Simulation summary

* CsCl-type NiTi: RPBE density of states within about 0.2 eV of the Fermi level 1.494 states/eV per atom, mean Fermi velocity 3.185 10⁵ m/s, energy relative to the P21/m structure 39.46 meV/atom
* Na₂MnCoAs₂ [No. 115], -1.6% biaxial strain in the (110) plane: WC (remark: doubtful) density of states within about 0.2 eV of the Fermi level 0.629 states/eV per atom, spin polarisation near the Fermi level 6.05 %, largest spin moment on one atom 2.588 μB
* RuCo₃Ge₂Si₂ [No. 8], -3% biaxial strain in the (001) plane: r²SCAN volume 12.5 Å³ per atom
* InAl₂AsSb₂ [No. 8], on the lattice of GaAl2AsSb2: MACE-MPA-0 (machine-learned potential) bulk modulus 70 GPa
* ordered Ta₀.₅Nb₀.₅Co₃ [No. 187], -1.5% uniaxial strain along [11-20]: GGA-PBE volume 11.9 Å³ per atom
* PbSb [No. 191]: GGA-PBEsol volume 29.5 Å³ per atom
* elemental selenium [No. 12]: LDA volume 21.3 Å³ per atom [observed: Se (P21/c): volume = 30.13 Å³/atom (diffraction)]
* AgAuB₄C₄ [No. 10]: PET-MAD-S 1.6 (machine-learned potential) lowest optical phonon at the zone centre (negative if imaginary) 26.99 cm⁻¹
* WC-type tungsten mononitride, at 16 GPa: r²SCAN (remark: without LO-TO splitting) highest zone-center phonon frequency 530 cm⁻¹
* GaHf2NbO8 [I-4]: r²SCAN density 8.366 g/cm³, mean distance to the nearest neighbour 1.918 Å, lattice constant a 4.964 Å, lattice constant c 10.43 Å, mean distance from the Ga site to its 4 nearest neighbours 1.866 Å
* CoNi₂Cu₂ [No. 166], -1.5% biaxial strain in the (0001) plane: GGA-PBEsol lattice constant a 2.434 Å, lattice constant c 30.72 Å, density 9.588 g/cm³, mean distance to the nearest neighbour 2.434 Å, shortest distance from Cu to its first shell of neighbours 2.434 Å, longest distance from Cu to its first shell of neighbours 2.535 Å
* HfPbPBr, 2D form: HSE06 computed band gap 0.00 eV
* KTaO3 [Pm-3m], -3.6% biaxial strain in the (001) plane, other dimensions held: GGA-PBEsol lowest optical phonon at the zone centre (negative if imaginary) -142.3 cm⁻¹, mean electronic relative permittivity 5.404, long-wavelength refractive index (mean over directions) 2.325, birefringence (extraordinary less ordinary index) 0.018 [observed: unstrained KTaO3 (Pm-3m): electronic permittivity = 4.592; unstrained KTaO3 (cubic, Pm-3m): refractive index = 2.24 (single crystal, at 623 nm)]
* TiB₁₂C₂ [No. 166]: PET-OMAD-S (machine-learned potential) lowest optical phonon at the zone centre (negative if imaginary) -161.6 cm⁻¹
* TiW2TaSi4 [Pmm2]: rVV10 (remark: doubtful: it includes the strain energy of another functional's geometry) formation energy -0.11 eV per atom
* Sn3Ge8C [Pm]: PET-OMat-S (machine-learned potential) lowest optical phonon at the zone centre (negative if imaginary) 28.72 cm⁻¹
* Bi₄CoNi₃O₁₂ [No. 2]: r²SCAN net magnetic moment 0.05 μB per atom
* rocksalt boron monophosphide: PW91 (remark: doubtful: it includes the strain energy of another functional's geometry) energy relative to the zinc blende structure 1096 meV/atom
* zincblende zinc(II) sulfide, -2.4% biaxial strain in the (001) plane: GW (G₀W₀@LDA) computed smallest direct gap 3.401 eV [observed: unstrained ZnS (sphalerite, F-43m): band gap = 3.6 eV]
* ordered AlSe₀.₇₅S₀.₂₅ [No. 156]: PBE+D3(BJ) elastic constant C13 10.21 GPa, elastic constant C33 35.66 GPa, elastic constant C44 9.11 GPa, Poisson's ratio (Hill average) 0.248
* Sn₂WMoS₈ [No. 25], -3% uniaxial strain along [100]: LDA computed band gap 0.00 eV
* HfZr2AlN4 [Pmm2]: GGA-PBEsol volume 11.0 Å³ per atom
* YSc2Ga2N5 [R3m]: LDA computed smallest direct gap 1.349 eV
* Mo₆Co₇ [No. 166], +1.6% biaxial strain in the (0001) plane: GGA-PBEsol density of states within about 0.4 eV of the Fermi level 1.201 states/eV per atom, spin polarisation near the Fermi level -6.12 %, largest spin moment on one atom 1.102 μB, mean in-plane stress, positive in tension 8.723 GPa
* Pt2Mo-type VNi₂, -3% uniaxial strain along [010], other dimensions held: MEAM (force field) (remark: doubtful: it relaxed to a cell whose proportions differ from the given one's by over 8%) energy relative to the unstrained cell 16.55 meV/atom, uniaxial stress, positive in tension -14.19 GPa
* NbMoN₂ [No. 164]: GGA-PBE volume 10.4 Å³ per atom
* Ge₅Si₉ [No. 160]: PET-MAD-S 1.6 (machine-learned potential) bulk modulus 80 GPa
* Ga7As6Sb [I-4m2], -0.8% biaxial strain in the (001) plane: GGA-PBEsol energy relative to the unstrained cell 1.145 meV/atom, mean in-plane stress, positive in tension -0.899 GPa
* HfZrSSe3 [P3m1]: PBE+D3(BJ) (remark: without LO-TO splitting) highest zone-center phonon frequency 314 cm⁻¹
* cubic BaTiO3 [Pm-3m], +3% biaxial strain in the (001) plane: rigid-ion Morse (force field) energy relative to the unstrained cell 13.69 meV/atom, mean in-plane stress, positive in tension 5.479 GPa
* Ti2NbVSi4 [Pmmm], -1.5% biaxial strain in the (001) plane: GGA-PBE volume 14.4 Å³ per atom
* Al3As2Sb [P3m1], +1% biaxial strain in the (10-10) plane: r²SCAN lowest optical phonon at the zone centre (negative if imaginary) 58.05 cm⁻¹